compound	space group	case	experimental value	functional	remark	volume per atom [A^3/atom]
CsMg4PAs2	P4/mmm, tetragonal	under biaxial strain of -2% in the (100) plane	-	GGA-PBEsol	-	24.8
CaAl2C2	P-3m1, trigonal	-	-	r²SCAN	-	13.0
Hf2TiSe6	R-3, rhombohedral	under biaxial strain of -3% in the (0001) plane	-	r2SCAN+D3(BJ)	-	23.0
half-Heusler ScPdBi	F-43m	-	-	r²SCAN	-	22.6
ordered InAs0.5Sb0.5	R-3m, rhombohedral	-	-	SOGGA11	-	25.8
AuSnSb	P3m1, trigonal	-	-	MS-PBEl	-	24.7
AlBN2	Pmc2_1, orthorhombic	under 4 GPa pressure	-	r²SCAN	-	7.9
ordered CdSe0.5Te0.5	P3m1, trigonal	-	-	SG4	-	31.2
Pt2AgZn	Pmmm, orthorhombic	-	-	PET-OMAD-S (machine-learned potential)	-	14.9
ordered In0.5Al1.5NAs	P3m1, trigonal	-	-	HSE12	-	17.2
HfV2WO10	P4, tetragonal	-	-	r²SCAN	-	13.4
RbCs2Bi	Fm-3m	-	-	r²SCAN	-	50.8
tetragonal germanium oxide	-	-	volume = 9.22 Å³/atom (diffraction)	vdW-DF-C09	-	9.7
CaZn3	Pm-3m, cubic	-	-	LDA	-	16.9
1T-palladium diselenide	-	-	PdSe2 (Pbca): volume = 21.20 Å³/atom (diffraction)	r2SCAN+rVV10	-	19.8
K4ZnSb2	R-3m, rhombohedral	under biaxial strain of -1% in the (10-10) plane	-	GGA-PBEsol	-	41.0
H6O2ICl	R3m	-2% biaxial strain in the (0001) plane	-	optB88-vdW	doubtful: it relaxed to a cell whose proportions differ from the given one's by over 8%	12.9
SmRh3C	Pm-3m	-	-	PBEsol+U	-	14.4
SrAl2C2	P-3m1	+2.4% biaxial strain in the (0001) plane	-	WC	-	14.7
Rb2PbZnF6	Fm-3m, cubic	-	-	PET-MAD-S 1.6+D3(BJ) (machine-learned potential)	-	17.2
Y2ZnGe3	P-6m2, hexagonal	-	-	PET-OMAD-S (machine-learned potential)	-	20.1
LuFCl2	C2/c	-	-	MS0	-	19.4
Hf4BN	Cmmm, orthorhombic	-	-	GGA-PBEsol	-	16.2
Rb2VBr4I2	C2/m, monoclinic	-	-	HSE06	doubtful: the cell isn't fully relaxed	36.1
Zr3NbC2N2	P-6m2, hexagonal	-	-	LDA	-	11.7
Ba2P	Pnnm, orthorhombic	-	-	WC	-	43.6
YTa2Rh3	P4/mmm, tetragonal	-	-	HSEsol	-	17.2
BeMg3Te4	Cm, monoclinic	-	-	PET-OMAD-S (machine-learned potential)	-	30.2
Sn4SSeTe2	R3m	at 3 GPa	-	SevenNet-l3i5 (machine-learned potential)	-	27.6
ordered Cd0.2Zn0.8Se0.2Te0.8	R3m, rhombohedral	under biaxial strain of -1.2% in the (10-10) plane	-	GGA-PBEsol	-	27.6
LaY2Al9	R-3m, rhombohedral	-	-	r²SCAN	-	19.9
NbTa2Mo5	I4/mmm, tetragonal	-	-	GGA-PBEsol	-	16.1